## SiO<sub>2</sub>, slab cut parallel to the (0001) plane, thickness t ≈ 13 Å
DFT (LDA) results
ionization potential (IP): 8.7 eV

## orthorhombic Co<sub>2</sub>Si(100), 7.3 Å thick layer
PET-OMat-S (machine-learned potential) results
γ<sub>surf</sub>: 2.3 J/m2

## Ta2VSi6 in C222, (001) surface, 13.0 Å film
PET-MAD-S 1.6 (machine-learned potential) results
γ<sub>surf</sub>: 2.4 J/m2

## BC8 Si(110), H-terminated 7.0 Å slab
DFT-PBEsol results
ionization potential (IP): 4.6 eV

## rutile VO<sub>2</sub>(001), 5.6 Å thick layer
SevenNet-0 (machine-learned potential) results
γ<sub>surf</sub>: 1.0 J/m2

## HgZnSeTe in R3m, no. 160
CHGNet 0.3.0 (machine-learned potential) results
remark: doubtful: it relaxed to a cell whose proportions differ from the given one's by over 8%
V/N: 29 Å³ per atom

## PdNiGe<sub>2</sub>, slab cut parallel to the (100) plane, slab thickness of about 9 Å, indexed in the ordered cell, Ni atoms nearest the surface replaced with Ir
DFT (r2SCAN) results
theoretical E<sub>g</sub>: 0.0 eV

## face-centered cubic Pd(111), 9.0 Å thick layer
WC results
D(E) averaged from about 0.2 eV below to about 0.2 eV above E<sub>F</sub>: 2.185 states/eV per atom

## NiSi<sub>2</sub>(100) in I4/mcm, no. 140, 5.5 Å thick layer
DFT-PBEsol results
D(E) averaged from about 0.2 eV below to about 0.2 eV above E<sub>F</sub>: 0.281 states/eV per atom

## TaWMoS<sub>6</sub>, P<sub>S</sub> (next to 1 Ta and 2 W) in a sheet, on 1 of 30 sublattice sites
DFT (r2SCAN) results
work function φ: 5.9 eV

## Hf<sub>2</sub>GeSiO<sub>8</sub> in I-4m2, no. 119, O<sub>i</sub> (q = 0), 48 atoms per supercell, pure elements as reference
DFT-PBE results
remark: doubtful: it includes the strain energy of another functional's geometry
formation energy E<sub>f</sub>: 2.5 eV

## BaMn<sub>2</sub>Sb<sub>2</sub> in I4/mmm, no. 139
TPSS results
maximum site-projected spin moment: 3.597 μB
measured: ordered moment = 3.83 μB (tetragonal ThCr2Si2-type, single crystal, for Mn, 6 K, single-crystal neutron diffraction)

## SnGeO4 in P21/c
PET-MAD-S 1.6 (machine-learned potential) results
V/N: 11 Å³ per atom

## HfTiSe<sub>2</sub>Te<sub>2</sub> in P3m1, no. 156, Ti<sub>Hf</sub> (q = 0), simulation box of 24 atoms
DFT (LDA) results
remark: doubtful
D(E) averaged from about 0.4 eV below to about 0.4 eV above E<sub>F</sub>: 0.339 states/eV per atom

## In2GaAlSb4 in Pmm2, neutral In vacancy, 32-atom cell
hybrid DFT (HSE06) results
net spin magnetic moment per cell: 1 μB
maximum site-projected spin moment: 0.161 μB

## ScTaB2 in Pmn21, (110) surface, 8.4 Å film
DFT-PBE results
work function φ: 3.7 eV